| Crystal | Symmetry | System | experimental value | Functional | Average volume per atom [A^3/atom] |
|---|---|---|---|---|---|
| cubic elemental tantalum | Pm-3n, cubic | - | Ta (P-421m): volume 18.44 Å³/atom (295 K, diffraction) | r2SCAN+SOC | 18.5 |
| trigonal YNaSe2 | P-3m1, trigonal | - | - | DFT (r2SCAN) | 25.9 |
| orthorhombic BiLi4K2Sb | Pmm2, orthorhombic | -2.25% uniaxial strain along [001] | - | DFT (r2SCAN) | 28.0 |
| cubic Ni3Nb | Pm-3n, cubic | - | Ni3Nb (Pmmn): volume 12.44 Å³/atom (diffraction) | HISS | 12.0 |
| InGa6N4Sb3 | Cm | - | - | MACE-MPA-0 (machine-learned potential) | 18.8 |
| orthorhombic dimagnesium silicate | Cmc21, orthorhombic | - | Mg2SiO4 (Pnma): volume 10.31 Å³/atom (77 K, diffraction) | DFT-LDA | 8.5 |
| scheelite-type calcium molybdenum oxide | - | +2% uniaxial strain along [001] | unstrained CaMoO4 (I41/a): volume 12.98 Å³/atom (diffraction) | MACE-MPA-0 (machine-learned potential) | 13.9 |
| Fe3InAl2 | P4/mmm | - | - | PET-OMat-S (machine-learned potential) | 13.5 |
| In2Al3N3P2 | R3m | - | - | DFT (PBEsol) | 15.8 |
| rhombohedral Zn2Be3SeTe4 | R3m, rhombohedral | -1.5% uniaxial strain along [11-20] | - | SG4 | 23.0 |
| tetragonal CdMgTe2 | P4/mmm, tetragonal | - | - | DFT (r2SCAN) | 27.4 |
| monoclinic GaInPoSe2 | Cc, monoclinic | - | - | DFT-LDA | 30.3 |